RbPSe3 (P3121): theory against experiment

Volume
- calculated, HSEsol: 30.14 Å³/atom
- calculated, r2SCAN+rVV10: 29.74 Å³/atom
- experiment: 29.22 Å³/atom (100 K, diffraction)